DFT results

[MACE-MPA-0+D3(BJ) (machine-learned potential)] diantimony tritelluride (Sb₂Te₃) (Pnma): formation energy = -0.08 eV/atom; vs expt.: Sb2Te3 (rhombohedral, R-3m): formation enthalpy = -56.5 kJ/mol, or -0.117 eV/atom (298 K)
[GFN1-xTB (tight binding)] As2 In3 P1 (P3m1), under uniaxial strain of +2% in the [0001] direction: lowest optical phonon at the zone centre (negative if imaginary) = 22.10 cm⁻¹
[MACE-MPA-0 (machine-learned potential)] chalcopyrite magnesium silicon nitride (I4̄2d), biaxial ε_∥ = +2.25%, (001) plane: volume = 10.9 Å³/atom
[PBE+U] Pb3Zr2TiO9 (Amm2), at 6 GPa: calculated smallest direct gap = 2.849 eV
[r²SCAN] Hg1 S3 Zn2 (P3m1), biaxial ε_∥ = -1%, (0001) plane: mean electron effective mass = 0.15 m_e
[r²SCAN] V2O5, sheet, +1.5% biaxial strain in its plane: calculated band gap = 1.75 eV
[SCAN] ZrS2, sheet, -1.5% uniaxial strain along a shortest lattice vector: ionization energy = 6.73 eV
[PET-OMat-S+D3(BJ) (machine-learned potential)] As1 Sb1 Se2 Te1, two-dimensional crystal (remark: without LO-TO splitting): highest zone-center phonon frequency = 234 cm-1
[HSE06@PBE] beta-Si3N4 (P63/m), +0.75% biaxial strain in the (0001) plane: calculated smallest direct gap = 6.009 eV; vs expt.: unstrained Si3N4 (Fd-3m): band gap = 5.05 eV
[PBE] Mo4 V1 (Fmmm), under uniaxial strain of -1.5% in the [100] direction: lattice constant a = 3.085 Å, lattice constant b = 4.464 Å, lattice constant c = 22.02 Å, density = 9.523 g/cm³, mean distance to the nearest neighbour = 2.661 Å, shortest distance from Mo to its first shell of neighbours = 2.627 Å
[rSCAN] rock-salt titanium(IV) carbide (Fm3̄m): volume = 10.1 Å³/atom; vs expt.: volume = 10.13 Å³/atom (diffraction)
[PBE] lutetium oxysulphide (Lu₂O₂S) (P3̄m1) (remark: doubtful): mean electron effective mass = 0.45 m_e
[PBE0@PBE] Al1 Ga1 In2 S6 (P6̄m2): calculated band gap = 1.98 eV
[HSEsol] cubic lanthanum iron oxide: net magnetic moment = 1.00 μB/atom; vs expt.: LaFeO3 (orthorhombic perovskite, Pnma): saturation moment per atom = 0.0088 μB (single crystal, in a saturating field, weak ferromagnetic moment of canted antiferromagnet)
[r²SCAN] Fe2 Mn5 O12 Sc1 (C2/m): largest spin moment on one atom = 4.500 μB
[r2SCAN+D3(BJ)] Hf1 S3 Ta1 Te1 (P3m1), at 0.5 GPa: density of states within about 0.2 eV of the Fermi level = 0.491 states/eV per atom